Co5Mo3 (#123) by SevenNet-l3i5 (machine-learned potential) (remark: not the ground state; doubtful: it relaxed to a cell whose proportions differ from the given one's by over 8%) => volume 12.7 Å³/atom
NaCl-type LaS by LDA => volume 24.0 Å³/atom; vs observed: volume 24.24 Å³/atom (diffraction)
PbSrPBr (#160) by rev-vdW-DF2 => volume 30.9 Å³/atom
ZnMoO4 (#88) by PET-MAD-S 1.6 (machine-learned potential) => volume 11.2 Å³/atom; vs observed: ZnMoO4 (P-1): volume 14.27 Å³/atom (diffraction)
GaN (#194) by optB88-vdW => volume 16.1 Å³/atom; vs observed: GaN (P63mc): volume 11.52 Å³/atom (diffraction)
Ca3LaPd4 (P4/mmm) by r2SCAN => volume 22.4 Å³/atom
Hf4PtPd (#123) by r2SCAN => volume 19.2 Å³/atom
WPd4 (#87) by PBEsol => volume 14.6 Å³/atom
SnCu2SbBi2 (#8) by BEEF-vdW => volume 26.0 Å³/atom
Ca2AlNbO6 (#225) by SevenNet-l3i5 (machine-learned potential) => volume 11.7 Å³/atom
monoclinic BaBiO3 (#12), +4.5% uniaxial strain parallel to [001] by r2SCAN => volume 16.9 Å³/atom; vs observed: unstrained BaBiO3 (C2/m): volume 16.42 Å³/atom (diffraction)
Co4PdCu (P-6) by PBEsol => volume 11.3 Å³/atom